DFT results

| formula | space group | case | method | remark | result | expt. |
|---|---|---|---|---|---|---|
| ordered HfS₁.₅Te₀.₅ | - | freestanding sheet | HSE06 | - | theoretical largest eigenvalue gap in the neighborhood of the Fermi level 0.629 eV; theoretical E_LUMO − E_HOMO 0.629 eV | - |
| ordered Cd₀.₂₅Zn₀.₇₅S | P4̄m2 | - | r2SCAN0 | - | theoretical largest eigenvalue gap in the neighborhood of the Fermi level 3.919 eV; theoretical E_LUMO − E_HOMO 3.919 eV | Cd0.25Zn0.75S (alloy, P63mc): band gap 3.2 eV (film, optical absorption) |
| Ba3PtO4 | I4/mmm | - | LDA | - | theoretical largest eigenvalue gap in the neighborhood of the Fermi level 1.682 eV; theoretical E_LUMO − E_HOMO 1.682 eV | - |
| TiMnCoGe | F4̄3m | - | HSE06 | - | theoretical largest eigenvalue gap in the neighborhood of the Fermi level 1.212 eV; theoretical E_LUMO − E_HOMO 1.212 eV | - |
| kesterite-type Cu₂ZnGeTe₄ | - | - | HISS | doubtful | theoretical largest eigenvalue gap in the neighborhood of the Fermi level 1.151 eV; theoretical E_LUMO − E_HOMO 1.151 eV | - |
| In₇FeP₈ | P4̄m2 | large pair separation | HSE12 | - | theoretical largest eigenvalue gap in the neighborhood of the Fermi level 1.270 eV; theoretical E_LUMO − E_HOMO 1.270 eV; net spin magnetic moment per cell 10 Bohr magnetons; largest local magnetic moment (spin contribution) 3.933 Bohr magnetons | - |
| TlMnAlF₆ | P312 | - | HSE06 | - | theoretical largest eigenvalue gap in the neighborhood of the Fermi level 5.370 eV; theoretical E_LUMO − E_HOMO 5.370 eV; largest local magnetic moment (spin contribution) 4.475 Bohr magnetons | - |
| zircon GdVO₄ | - | Y atom occupying a Gd lattice site (Y_Gd), 1/6 substitution | r2SCANh | - | theoretical largest eigenvalue gap in the neighborhood of the Fermi level 4.226 eV; theoretical E_LUMO − E_HOMO 4.226 eV; net spin magnetic moment per cell 35 Bohr magnetons; largest local magnetic moment (spin contribution) 6.950 Bohr magnetons | - |
| Cu₂ZnSnS₄ | I4̄2m | Ti atom occupying a Sn lattice site (TiSn), 1/5 substitution | PBEsol | - | theoretical largest eigenvalue gap in the neighborhood of the Fermi level 0.378 eV; theoretical E_LUMO − E_HOMO 0.378 eV | - |
| KYIn₂Cl₆ | R3 | neutral In-site vacancy (VIn) (site 2 of 2), cell size N_atoms = 30 | SOGGA11-X | doubtful | theoretical largest eigenvalue gap in the neighborhood of the Fermi level 2.780 eV | - |
| thortveitite-type Ca₂As₂O₇ | C2/m | - | rVV10 | - | theoretical largest eigenvalue gap in the neighborhood of the Fermi level 3.678 eV; theoretical E_LUMO − E_HOMO 3.678 eV | - |
| RbSnSe₂S | P1̄ | - | r2SCAN | - | theoretical largest eigenvalue gap in the neighborhood of the Fermi level 1.502 eV; theoretical E_LUMO − E_HOMO 1.502 eV | - |
| ordered W₀.₄Mo₀.₆S₀.₄Se₁.₆ | - | Bi atom occupying a Mo lattice site (BiMo) (site 3 of 3) in a sheet, 1/6 substitution | HSE06 | doubtful: a hybrid seldom loses a moment, so this one has probably kept a false state from its start | theoretical largest eigenvalue gap in the neighborhood of the Fermi level 0.651 eV; theoretical E_LUMO − E_HOMO 0.000 eV; net spin magnetic moment per cell 0.000 Bohr magnetons; largest local magnetic moment (spin contribution) 0.000 Bohr magnetons | - |
| ZrV2O7 | Pa-3 | - | DD-r2SCANH | - | theoretical largest eigenvalue gap in the neighborhood of the Fermi level 5.176 eV; theoretical E_LUMO − E_HOMO 5.176 eV | optical gap 2.05 eV (ceramic, 298 K, UV-vis absorption) |
| K₂HSBr | P2₁/m | neutral Ne at an interstitial site (Neᵢ), cell size N_atoms = 40 | r2SCAN | - | theoretical largest eigenvalue gap in the neighborhood of the Fermi level 4.077 eV; theoretical E_LUMO − E_HOMO 4.077 eV | - |
| Ba₂IrO₄ | P4/mmm | Cl atom occupying an O lattice site (ClO), 1/16 substitution | r2SCAN+rVV10 | not the ground state | theoretical largest eigenvalue gap in the neighborhood of the Fermi level 0.447 eV; theoretical E_LUMO − E_HOMO 0.447 eV | Ba2IrO4 (I4/mmm): band gap 0.11 eV (film, 295 K, optical absorption edge) |